Computed values

Calculations on spiroffite (Mn2Te3O8) with r²SCAN+U yield a mean atomic volume of 15.9 Å³/atom. Experiment gives it a volume of 15.67 Å³/atom (diffraction).